| formula | symmetry | system | measured | method | remark | result |
|---|---|---|---|---|---|---|
| In2PAs | F-43m | - | - | MACE-MPA-0 (machine-learned potential) | - | longitudinal wave velocity of the polycrystalline aggregate 4.320 km/s; shear sound speed (polycrystalline) 2.205 km/s; Debye characteristic temperature from elastic data 242.0 K |
| Sr<sub>2</sub>HfSnO<sub>6</sub> | P4/mmm | - | - | vdW-DF-C09 | - | theoretical minimum vertical band gap 2.660 eV |
| Ba<sub>2</sub>InSbSe<sub>5</sub> | Cmc2<sub>1</sub> | +1.5% isotropic strain within the (001) plane | unstrained Ba2InSbSe5 (Cmc21): volume = 29.56 Å³/atom (153 K, diffraction) | CHGNet 0.3.0 (machine-learned potential) | - | mean atomic volume 31.7 Å³ per atom |
| AgCu<sub>3</sub>O<sub>8</sub> | Amm2 | - | - | DFT (PBE) | - | theoretical band gap 0.00 eV |
| 14H-SiC | - | - | SiC (α, P63mc): band gap = 3.0 eV (300 K) | HSE06@PBE | - | theoretical band gap 2.75 eV |
| PtFe | P4/mmm | cell parameters taken from NiFe | unstrained PtFe (CuAuI type, P4/mmm): ordered moment = 2.8 μB (for Fe, 300 K, atomically ordered) | DFT (r2SCAN) | - | electronic density of states near the Fermi level (within about 0.2 eV) 0.433 states/eV per atom; Fermi velocity averaged over the Fermi surface 6.802 10⁵ m/s; spin polarisation of the electronic states near the Fermi level -18.11 %; largest single-site spin moment (m<sub>max</sub>) 2.755 μ_B |
| ordered SiAs<sub>0.5</sub>P<sub>0.5</sub> | - | 2D sheet, biaxially strained in plane by +1% | - | DFT (PBE) | - | average nearest-neighbour interatomic distance 2.321 angstrom; separation of the outermost nuclei along the surface normal 4.750 angstrom; shortest Si–X distance (X in the first shell) 2.276 angstrom; longest Si–X distance (X = first-shell neighbor) 2.444 angstrom |
| Cs<sub>4</sub>LiAgV<sub>2</sub>O<sub>8</sub> | Cm | uniaxial strain ε = -1.5% along [100] | - | AM05 | - | theoretical minimum vertical band gap 3.230 eV |
| GaHO<sub>2</sub> | - | 2D sheet | - | r2SCAN+D3(BJ) | - | CBM depth below vacuum 2.62 eV |
| TeMoO<sub>6</sub> | P4/mmm | - | - | DFT (LDA) | doubtful: it includes the strain energy of another functional's geometry | ΔE<sub>f</sub> -1.65 eV atom⁻¹ |
| Ba<sub>2</sub>GdRu<sub>4</sub>Ge<sub>16</sub> | I4/mmm | - | - | PBE+U | - | largest single-site spin moment (m<sub>max</sub>) 6.930 μ_B |
| KNiP<sub>3</sub>O<sub>9</sub> | R3 | +1.5% isotropic strain within the (11-20) plane | - | CHGNet 0.3.0 (machine-learned potential) | - | E<sub>strain</sub> 1.057 meV per atom; average in-plane normal stress (+ tensile, − compressive) 0.764 GPa |
| CdZn<sub>5</sub>Se<sub>3</sub>Te<sub>3</sub> | P3m1 | - | - | PET-OMAD-S+D3(BJ) (machine-learned potential) | - | lowest ω<sub>opt</sub>(Γ) (< 0 if imaginary) 21.95 cm-1 |
| CdHgAsBr | R3m | uniaxial ε_[0001] = -3.6%, ε<sub>⊥</sub> = 0 | - | DFT (PBEsol) | - | average nearest-neighbour interatomic distance 2.613 angstrom; shortest Cd–X distance (X in the first shell) 2.581 angstrom; longest Cd–X distance (X = first-shell neighbor) 2.581 angstrom |
| Ge<sub>2</sub>Bi<sub>2</sub>Te<sub>5</sub> | Cm | uniaxial strain ε = +2.25% along [100] | - | HSE06@PBE | - | theoretical band gap 0.47 eV |
| Ge5Si | P-3m1 | -3% biaxial strain in the (0001) plane, other dimensions held | - | PET-OMAD-S (machine-learned potential) | - | lowest ω<sub>opt</sub>(Γ) (< 0 if imaginary) 37.50 cm-1 |